DFT results

Compound  Space group  System  expt.  Theory  Average volume per atom [Å³ per atom]
PbMgS<sub>2</sub>  R3m  -  -  SevenNet-0 (machine-learned potential)  28.4
GaAlAs<sub>2</sub>  P3m1  -  -  DFT (PBE)  23.8
SrGa<sub>2</sub>As<sub>2</sub>  P2<sub>1</sub>/c  -  -  MACE-MPA-0 (machine-learned potential)  25.0
cubic Mn3Ga  Fm-3m  +3% uniaxial strain along [110]  -  DFT (PBEsol)  11.7
Ge<sub>3</sub>C  P-3m1  -  -  GFN1-xTB (tight binding)  19.4
Ni<sub>2</sub>Ag<sub>3</sub>Cu<sub>2</sub>Ga  Pmmm  at 12 GPa  -  PET-MAD-S 1.6 (machine-learned potential)  12.7
HfZr<sub>2</sub>NbO<sub>8</sub>  Pmm2  +1% biaxial strain in the (001) plane  -  MACE-MPA-0 (machine-learned potential)  11.6
NaNbO<sub>3</sub>  R3m  -0.75% biaxial strain in the (0001) plane  unstrained NaNbO3 (Pbcm): volume 11.88 Å³/atom (diffraction)  r2SCAN meta-GGA  12.4
TaTiSi<sub>2</sub>  Cmmm  -  -  DFT-LDA  14.6
ZrTaNb<sub>2</sub>N<sub>4</sub>  Pmm2  -3% biaxial strain in the (001) plane  -  PET-MAD-S 1.6 (machine-learned potential)  10.5
GaAlCO  P6<sub>3</sub>mc  -  -  DFT (PBEsol)  10.6
TaWMo  Fmm2  -3% uniaxial strain along [100]  -  EAM (force field)  16.2
PbCdSe<sub>2</sub>  Cm  -  -  DFT (PBEsol)  31.3
Pb<sub>6</sub>SSe<sub>3</sub>Te<sub>2</sub>  Pm  -  -  GFN1-xTB (tight binding)  27.0
Mn<sub>3</sub>FeP<sub>4</sub>  Pm  +0.75% biaxial strain in the (010) plane  -  DFT (PBE)  11.9
SrFeO<sub>2</sub>  P4/mmm  spins alternating (001) planes  SrFeO2 (P4/mmm): volume 13.84 Å³/atom (diffraction)  DFT-LDA  12.3
4H-Ge  -  -  Ge (Fd-3m): volume 22.63 Å³/atom (298 K, diffraction)  PET-OMat-S (machine-learned potential)  24.0
SiSn  Imm2  +2.4% biaxial strain in the (001) plane  -  PW91  29.1
PbZnS<sub>2</sub>  R3m  -  -  rev-vdW-DF2  26.2
rock-salt GeS  Fm-3m  -  GeS (Pnma): volume 20.48 Å³/atom (diffraction)  SCAN  19.5
Hf<sub>3</sub>ZrO<sub>8</sub>  P-4m2  -  -  MACE-MPA-0 (machine-learned potential)  11.4
SnZrNb<sub>2</sub>S<sub>8</sub>  P3m1  -  -  PBE+D3(BJ)  20.2
Na<sub>6</sub>CS  P-6m2  -  -  PET-OMat-S (machine-learned potential)  21.9
WMoS2Se2  Cm  +2.4% uniaxial strain along [001]  -  PBE+D3(BJ)  18.8
Cr<sub>2</sub>Tl  I4/mmm  -  -  DFT (PBE)  15.3
In<sub>2</sub>ClI  Amm2  -  -  rev-vdW-DF2  33.7
SnGeO<sub>2</sub>  P4/nmm  +0.75% biaxial strain in the (001) plane  -  DFT-LDA  15.1
Au<sub>4</sub>InBi  R3  +1.5% uniaxial strain along [0001]  -  DFT (PBEsol)  20.2
TiCrCSi  R3m  -3% uniaxial strain along [0001]  -  r2SCAN meta-GGA  11.8
SnGe<sub>2</sub>STe<sub>2</sub>  Cm  +1% uniaxial strain along [010]  -  DFT (PBE)  27.8
Cu2WS2Se2  Fmm2  -  -  PBE+D3(BJ)  21.6
TaW<sub>2</sub>  I4/mmm  -  -  PET-OMAD-S (machine-learned potential)  16.3